Calculated properties

Within PBEsol, Ba1 O9 Sr2 Zr3 (space group P-3m1) (remark: doubtful: it includes the strain energy of another functional's geometry) is found to have a ΔE_f of -3.4 eV/atom.
Sr2SnPbO6 (space group P4/mmm) was studied in optB88-vdW (remark: doubtful: it includes the strain energy of another functional's geometry), where its ΔE_f equals -2.2 eV/atom.
Measurements on HfSiO4 (hafnon (zircon structure), I41/amd) find a formation enthalpy of -2050.6 kJ/mol (298 K, drop solution calorimetry). Within PBE, HfSiO4 (space group I41md) is found to have a ΔE_f of -2.9 eV/atom.
B1 Cl2 O3 Rb1 Zn2 (space group R32) was studied in SevenNet-0 (machine-learned potential), where its ΔE_f equals -1.9 eV/atom.
Y2GeSiO7 (space group C2/m) (C2/m order with 100% unlike pairs) was studied in SevenNet-l3i5+D3(BJ) (machine-learned potential), where its ΔE_f equals -3.0 eV/atom.
In2Al2PSbAs2 (space group C2) was studied in PBEsol+D3(BJ) (remark: doubtful: it includes the strain energy of another functional's geometry), where its ΔE_f equals -0.2 eV/atom.
Within PBE, Mn1 O3 Ru1 (space group R3c) is found to have a ΔE_f of -1.2 eV/atom.
Within PET-OMAD-S+D3(BJ) (machine-learned potential), Al2TeSe (space group P3m1) is found to have a ΔE_f of -0.4 eV/atom.
Ca2 Cr6 Ge6 Sr1 (space group Immm) was studied in PBE, where its ΔE_f equals -0.2 eV/atom.
Within PBEsol, Ba2 Cu3 La1 O6 (space group P4/mmm) is found to have a ΔE_f of -2.0 eV/atom.
Mo1 Se1 Te1 (space group P-6m2) was studied in PBE+D3(BJ), where its ΔE_f equals -0.5 eV/atom.
When GeSb2Te4 (phase not stated) is measured, the formation enthalpy is -92 kJ/mol. GeSb2Te4 (space group I-4m2) was studied in PBEsol (remark: doubtful: it includes the strain energy of another functional's geometry), where its ΔE_f equals 0.0 eV/atom.
Within PBEsol, TiRh3 (space group Pm-3m) is found to have a ΔE_f of -0.6 eV/atom.
Al1 Cu2 Ga1 Se4 (space group I-4) was studied in PET-OMat-S (machine-learned potential), where its ΔE_f equals -0.5 eV/atom.
Within PBE, C2 Ge1 Si3 (space group I-4m2) is found to have a ΔE_f of 0.2 eV/atom.
Within r2SCAN, Ag5 Cl2 P1 S4 (space group Amm2) is found to have a ΔE_f of -0.4 eV/atom.
Within r2SCAN, Hf1 Si8 Ti3 (space group C222) (remark: doubtful: it includes the strain energy of another functional's geometry) is found to have a ΔE_f of -0.5 eV/atom.
Within PBEsol, Al1 As2 Ga3 N2 (space group Cm) is found to have a ΔE_f of -0.3 eV/atom.
Within MACE-MPA-0 (machine-learned potential), Mg2 S5 Se1 Zn4 (space group P3m1) is found to have a ΔE_f of -1.0 eV/atom.
ScNbP2 (space group Pmc21) was studied in MACE-MPA-0 (machine-learned potential), where its ΔE_f equals -0.9 eV/atom.
Within vdW-DF-cx, BaSrRu2O6 (space group Fm-3m) (remark: doubtful: it includes the strain energy of another functional's geometry) is found to have a ΔE_f of -2.0 eV/atom.
Ag5NiSn2 (space group Pmm2) was studied in PBE, where its ΔE_f equals 0.0 eV/atom.
Within r2SCAN, C3 Hf8 N3 (space group C2/m) is found to have a ΔE_f of -1.4 eV/atom.
Within PET-OMat-S+D3(BJ) (machine-learned potential), Ga1 In2 N3 (space group Cmc21) is found to have a ΔE_f of -0.2 eV/atom.
Within PBE+D3(BJ), RbAgF3 (space group Pm-3m) (started as Pm-3m) (remark: doubtful: it includes the strain energy of another functional's geometry) is found to have a ΔE_f of -1.9 eV/atom.
Au1 Bi1 Te2 (space group P3m1) was studied in SCAN (remark: doubtful: it includes the strain energy of another functional's geometry), where its ΔE_f equals 0.0 eV/atom.
LaScSi2O7 (space group C2) was studied in vdW-DF-cx (remark: doubtful: it includes the strain energy of another functional's geometry), where its ΔE_f equals -3.3 eV/atom.
Experimentally, O4 Ta1 Y1 (M' monoclinic, P2/c) has a formation enthalpy of -2067 kJ/mol (powder, 298 K, oxide melt solution calorimetry with literature oxide enthalpies). O4 Ta1 Y1 (space group P-4m2) was studied in PBE (remark: doubtful: it includes the strain energy of another functional's geometry), where its ΔE_f equals -3.2 eV/atom.
As measured, O1 Sn1 (P4/nmm) has a formation enthalpy of -68.4 kcal/mol (single crystal, 298 K). Within vdW-DF, O1 Sn1 (space group Pmn21) is found to have a ΔE_f of -1.4 eV/atom.
Mn4GaAlP4 (space group C2/m) was studied in SevenNet-0 (machine-learned potential) (remark: doubtful: it relaxed to a cell whose proportions differ from the given one's by over 8%), where its ΔE_f equals -0.6 eV/atom.
Within PBEsol, Ge1 Hf2 N4 (space group Pm) is found to have a ΔE_f of -1.0 eV/atom.
Cl4 Pd1 Tl2 (space group P4/mmm) was studied in PBE, where its ΔE_f equals -0.9 eV/atom.